Simulation summary

| crystal | symmetry | system | theory | remark | result | experimental value |
|---|---|---|---|---|---|---|
| TlI | Cmcm | sheet, 3 layers | rev-vdW-DF2 | - | calculated direct band gap 2.190 eV | bulk TlI (Cmcm): band gap 2.8 eV |
| Si₈Ge₇Sn | Cm | neutral antisite Sn on the Si sublattice (Sn_Si) (site 5 of 8), 48-site supercell, all Δμ = 0 relative to the elemental phases | PBEsol | doubtful: it includes the strain energy of another functional's geometry | defect formation energy 0.1 eV | - |
| TiN | P-6m2 | (11-20) surface, 7.2 Å film | PBEsol | - | workfunction 3.9 eV | TiN (Fm-3m): work function 3.75 eV |
| TaWN₂ | Pmm2 | neutral antisite W on the Ta sublattice (W_Ta), 32-site supercell, all Δμ = 0 relative to the elemental phases | r2SCAN | - | defect formation energy 2.4 eV | - |
| wulfenite (PbMoO4) | I41/a | neutral Mo interstitial, 24-atom cell | r2SCAN | - | maximum host-atom displacement 0.431 Å | - |
| MgInAlO₄ | Imma | neutral antisite Al on the In sublattice (Al_In), 28-site supercell, all Δμ = 0 relative to the elemental phases | MACE-MPA-0+D3(BJ) (machine-learned potential) | - | defect formation energy -3.9 eV | - |
| In₂Ga₂As₃Sb | Amm2 | Pb-for-In substitution (Pb_In), 25% Pb doping | PBE | - | a-axis lattice constant 4.344 Å; lattice constant b 8.653 Å; cell parameter along the c axis 12.36 Å; mean dopant–neighbour distance over the 4 closest atoms 2.823 Å; lattice volume change on a per-atom basis 2.797 % | - |
| Nb₂S₅ | Pmmn | freestanding sheet, 1 layer thick | r2SCAN+D3(BJ) | - | CBM depth below vacuum 5.8 eV | - |
| (010)-oriented HfTiN₂ surface | Pmmn | thickness t = 6.6 Å | PBEsol | - | density of states within about 0.2 eV of the Fermi energy 0.337 states/eV per atom | - |
| InSbTe₃ | - | Bi-for-Te substitution (Bi_Te) (next to 3 In and 3 Sb) in a sheet, 1 in every 12 substituted | PBE+D3(BJ) | doubtful: it includes the strain energy of another functional's geometry | ΔE_sub 1.0 eV | - |
| Mn₃Fe₃SbP₂ | P6̄ | - | r2SCAN | doubtful: the cell and its end members may not have kept one structure | E_mix (ref. MnFeP and MnFeSb, both P6̄2m) 3.611 meV/atom | - |
| HfSiSe (hafnium silicon selenide) | P4/nmm | - | PBEsol | - | formation energy from the elements -1.1 eV per atom | - |
| Ca3ZnF8 | Pm-3m | - | rSCAN | doubtful: it includes the strain energy of another functional's geometry | E_mix (ref. CaF₂ and ZnF₂, both Fm3̄m) 30.09 meV/atom | - |
| (0001)-oriented delta-Pd₂Al₃ surface | - | thickness t = 15.7 Å | SevenNet-0 (machine-learned potential) | - | E_surf 1.2 J m⁻² | - |
| BiSbSTe₂ | Cm | - | PET-OMAD-S (machine-learned potential) | - | modulus of rigidity (Hill average) 16.56 GPa; Young's modulus (Voigt–Reuss–Hill average) 42.23 GPa; νH 0.275; aggregate compressional wave velocity VP 2.777 km s⁻¹; S-wave velocity of the polycrystalline material 1.548 km s⁻¹; θD from elastic constants 165.7 K | - |
| (101̄0)-oriented NbCrGe surface | P6̄2m | thickness t = 17.4 Å | r2SCAN | doubtful: it includes the strain energy of another functional's geometry | E_surf 2.6 J m⁻² | - |
| SrMn2P2 | P-3m1 | (11-20) surface, 7.5 Å film | PBEsol | - | magnetic moment 0.9 μB per atom | - |
| W2SSe3 | P-6m2 | neutral Se-on-W antisite (site 1 of 3), 36-atom cell, from the pure elements | PET-OMAD-S (machine-learned potential) | doubtful: it includes the strain energy of another functional's geometry | defect formation energy 4.4 eV | - |
| ZrO2 | Pca21 | - | MACE-MPA-0 (machine-learned potential) | - | atomic volume 12 Å³/atom | volume 11.28 Å³/atom (diffraction) |
| 2H-tungsten disulfide | P6₃/mmc | freestanding sheet, 2 layers thick | r2SCAN | - | calculated energy band gap 1.6 eV | WS2 (monolayer, P63/mmc): optical gap 2.0 eV (monolayer, film, photoluminescence) |
| Pu2C3-type lanthanum sesquicarbide | - | neutral La monovacancy (V_La), 40-atom supercell | PBE+D4 | - | density of states within about 0.4 eV of the Fermi energy 0.505 states/eV per atom | - |
| MoSeTe | C2/m | - | PBE+D3(BJ) | - | mean layer spacing 6.668 Å | - |
| NiTeSe | P3m1 | Cl-for-Te substitution (Cl_Te), 1 in every 9 substituted | PET-OMAD-S (machine-learned potential) | - | ΔE_sub -0.2 eV | - |
| MnP-type nickel germanide | - | Fe-for-Ni substitution (Fe_Ni), 25% Fe doping | PBEsol | - | a-axis lattice constant 5.393 Å; lattice constant b 3.272 Å; cell parameter along the c axis 5.905 Å; mean dopant–neighbour distance over the 10 closest atoms 2.543 Å; lattice volume change on a per-atom basis -0.623 % | - |